Simulation summary

r2SCAN+rVV10 run on Li2UP2 (space group P-3m1) (remark: the magnetic order is undecided) finished: highest magnetic moment on any atom = 1.91 Bohr magnetons, saturation magnetization = 0.25 T, energy advantage of parallel spin alignment over the best alternative arrangement = 0.0 meV per magnetic atom
r2SCAN run on half-Heusler TaFeSb, temperature: 300 finished: LTC in the direction of easiest heat flow at room temperature from the phonon Boltzmann equation at the r2SCAN level = 31.02 W m⁻¹ K⁻¹, mean κ_lat at room temperature with no phonon–isotope scattering (r2SCAN phonon BTE) = 31.29 W m⁻¹ K⁻¹, Γ_4ph/Γ_total of heat-carrying phonons at room temperature (r2SCAN, BTE) = 3.0 %, thermal-conductivity-weighted median phonon mean free path at room temperature from r2SCAN BTE calculations = 64.7 nm, r2SCAN phonon thermal conductivity in the a direction at room temperature from Boltzmann transport theory = 31.02 W m⁻¹ K⁻¹, lattice thermal conductivity along the b axis at room temperature (BTE, r2SCAN) = 31.02 W m⁻¹ K⁻¹ [experimental value: thermal conductivity 8.8 W/(m K) (polycrystal, 295 K, laser flash)]
r2SCAN run on CuInSe2 (copper indium selenide) (space group P-4m2) finished: average volume per atom = 24.6 Å³/atom [experimental value: CuInSe2 (I-42d): volume 24.26 Å³/atom (diffraction)]
r2SCAN+rVV10 run on Cd4SeS3 (space group P-4m2) finished: net magnetization = 0.00 μ_B/atom
r2SCAN run on Cd3InGa2As3S3 (space group Pmm2) finished: bulk modulus = 62 GPa
r2SCAN run on K3Ag2 (space group C2/c) finished: ΔE_f = 0.07 eV per atom
r2SCAN run on KNbS2 (space group P6_3/mmc) finished: ΔE_f = -1.39 eV per atom
an independent-particle absorption spectrum (r2SCAN+rVV10, shifted to G0W0's gap) run on GaAlSb2 (space group I-42d) finished: calculated optical absorption edge minus bandgap = 0.18 eV, refractive-index anisotropy at 589 nm = 0.007, real refractive index (589 nm) = 4.19
r2SCAN run on NaMgBr2Cl (space group Pnma) finished: ρ_calc = 3.29 g cm⁻³, energy above the convex hull of competing phases = 44 meV/atom, cohesive energy of the solid = 3.19 eV per atom
r2SCAN+U run on TbBiV2W2O12 (space group Pc) finished: E = 218 GPa
r2SCAN+rVV10 with independent particles and HSE06's gap, at long wavelengths run on Mo2SiTeSe5 (space group P2) finished: zero-frequency birefringence at the independent-particle level = 0.620, static refractive index in the independent-particle approximation = 3.00
linear response in r2SCAN run on TiV2C3 (space group C2/m), spin-orbit: if heavy finished: λ_e-ph = 0.70
r2SCAN+rVV10 run on Sm3Ni6Sb5 (space group P-6) finished: ħω_p (minimum over directions) = 0.98 eV, ħω_p (max) = 3.22 eV, a-axis plasma energy ħω_p = 0.98 eV, ω_p,b = 0.98 eV, ħω_p,c = 3.22 eV, v_F (rms) = 2.32 10⁵ m/s
r2SCAN run on PbTiWO6 (space group P2_1/c) finished: shear modulus of elasticity = 58 GPa, E = 149 GPa
r2SCAN run on Mg8Ni3Mn2O13 (space group P1) finished: highest magnetic moment on any atom = 4.12 Bohr magnetons, saturation magnetization = 0.09 T, energy advantage of parallel spin alignment over the best alternative arrangement = -50 meV per magnetic atom
Boltzmann equation in r2SCAN+rVV10 run on Ga6W8Mo3Te5Se6S17 (space group P3), temperature: 300 finished: direction-averaged lattice thermal conductivity κ_L at room temperature from dispersion-corrected r2SCAN = 29.1 W m⁻¹ K⁻¹, mean fractional phonon linewidth at room temperature from r²SCAN Boltzmann transport calculations = 0.36 %, ratio of coherence conductivity κ_c to total lattice thermal conductivity κ_L at room temperature (BTE with the r2SCAN functional) = 3.06 %
r2SCAN+rVV10 run on Rb5Li8Mg6H8F17 (space group Cmmm) finished: shear modulus of elasticity = 49 GPa, E = 118 GPa
r2SCAN run on Hf2ZrN (space group Cmmm), (021)-oriented surface finished: work function φ = 3.32 eV
r2SCAN run on RhIr3O8 (space group Cmmm), (100) surface finished: γ_surf = 1.60 J m⁻²
r2SCAN+rVV10 run on SiO(SeO3) (space group P2_1/c), (001)-oriented surface finished: E_vac − E_VBM = 7.02 eV
r2SCAN run on CuRhSe2S2 (space group P2_1/c) finished: ΔE_f = -0.33 eV per atom
r2SCAN run on Hf3TaWReB4 (space group Pm) finished: average volume per atom = 12.8 Å³/atom
r2SCAN run on NiMn3N4 (space group Pm-3m), (211) surface finished: γ_surf = 1.80 J m⁻²
r2SCAN, quasi-harmonic to first order run on Al2TeO6 (space group P42/mnm) finished: r²SCAN orientation-averaged coefficient of linear thermal expansion at room temperature = 4.7 ×10⁻⁶ K⁻¹, r²SCAN mean coefficient of linear thermal expansion (CLTE) between 300 and 1000 K = 6.6 ×10⁻⁶ K⁻¹, average Grüneisen parameter at room temperature (r2SCAN) = 1.10, r2SCAN thermal pressure coefficient at room temperature = 3.10 MPa/K
r2SCAN run on Pb4Sn2TaAsO13 (space group C2), temperature: 300 finished: phonon thermal conductivity along the c axis at room temperature from r2SCAN Boltzmann transport calculations = 1.01 W m⁻¹ K⁻¹
r2SCAN run on Hf4Ni4GaGe2Sb (space group I-42m) finished: net magnetization = 0.00 μ_B/atom
HSE06 run on ZnSnN2 (zinc tin nitride) (space group P-4m2) finished: calculated E_g = 1.11 eV
r2SCAN+rVV10 run on Cu2Se (space group P21/c) finished: shear modulus of elasticity = 22 GPa, E = 57 GPa
r2SCAN run on ScTi2B4C (space group P6_3/mmc), (0001)-oriented surface finished: work function φ = 3.28 eV
r2SCAN+rVV10 run on CsRu(CN)3 (space group R3m) finished: dS/dΩ of the strongest Raman line within 1800–2800 cm⁻¹ = 2727.6 10⁻⁹ per cm and steradian
strained cells' levels (r2SCAN, without spin-orbit coupling) run on Lu2Y2C3 (space group I213), temperature: 600, bands: hse06, carriers: holes, doping: 19 finished: deformation potential constant for holes = 1.2 eV
Boltzmann equation in r2SCAN+U run on KFePtO4 (space group Pnma) (remark: without scattering by spins) finished: ratio of the largest to the smallest principal lattice thermal conductivity at room temperature in r2SCAN with a Hubbard U correction = 19.4, r2SCAN+U phonon thermal conductivity at room temperature in the direction of poorest heat conduction = 1.03 W m⁻¹ K⁻¹, average lattice thermal conductivity at room temperature from the Boltzmann transport equation with r2SCAN+U = 8.48 W m⁻¹ K⁻¹